crystal	symmetry	theory	volume per atom [Å³/atom]	experimental value
PbIn2HgBr4	#12	r²SCAN+SOC	33.1	-
6H-PbI2	P3m1	rVV10	42.8	volume 41.84 Å³/atom (diffraction)